DFT results

rhombohedral SbB$_{5}$N$_{6}$ in R32
functional: GFN1-xTB (tight binding)
volume: 10.2 Å³/atom

Mg3AsH3 in Pm-3m, on the lattice of Mg3PH3
functional: PBEsol
theoretical smallest direct gap: 2.406 eV

orthorhombic In$_{6}$AlGaS$_{8}$ in Amm2, (010) plane strained biaxially by +2.4%
functional: PBE
theoretical smallest direct gap: 1.105 eV

rhombohedral TaTiC$_{2}$ in R-3m
functional: PET-OMAD-S (machine-learned potential)
volume: 10.4 Å³/atom

orthorhombic Ge$_{3}$Si$_{3}$N$_{8}$ in Imm2, strained +2.25% in shear between [001] and [010]
functional: PBE
hole mass (harmonic mean over directions): 0.785 m_e
energy relative to the unstrained cell: 3.828 meV/atom
shear stress: 5.851 GPa

orthorhombic Hf$_{2}$SnGeO$_{8}$ in Cmmm, (010) plane strained biaxially by +1.5%
functional: rev-vdW-DF2
mean electron mass: 0.32 m_e

tetragonal CuO (cupric oxide) in P4$_{2}$/mmc, (001) plane strained biaxially by -0.75%
functional: PBE
lowest optical phonon at the zone centre (negative if imaginary): 174.7 cm⁻¹

tetragonal HfSnO$_{4}$ in I4$_{1}$/a
functional: r2SCAN
energy relative to the R-3m structure: -96.45 meV/atom

monoclinic Ge$_{2}$Si$_{3}$ in C2/m
functional: HSE06@PBE
theoretical smallest direct gap: 1.345 eV

orthorhombic GeSiO$_{4}$ in Cmmm, strained +4.5% in shear between [010] and [100]
functional: HSE06@PBE
theoretical smallest direct gap: 4.673 eV

monoclinic HfTaNb$_{2}$N$_{4}$ in P2/m, under 10 GPa pressure
functional: PBEsol
volume: 10.5 Å³/atom

hexagonal tungsten carbide, (0001) plane strained biaxially by -3%
functional: PET-OMat-S (machine-learned potential)
volume: 10.1 Å³/atom
experiment: unstrained WC (P-6m2): volume 10.38 Å³/atom (diffraction)